Calculated properties

| Compound | Space group | experiment | Method | Magnetization M [μB/atom] |
|---|---|---|---|---|
| NiFe | #12 | NiFe (alloy, Fm-3m): saturation moment per atom 1.64 μB (magnetic induction) | PW91 | 1.59 |
| fct FePt | - | net moment 1.7 μB/atom | DFT (PBEsol) | 1.59 |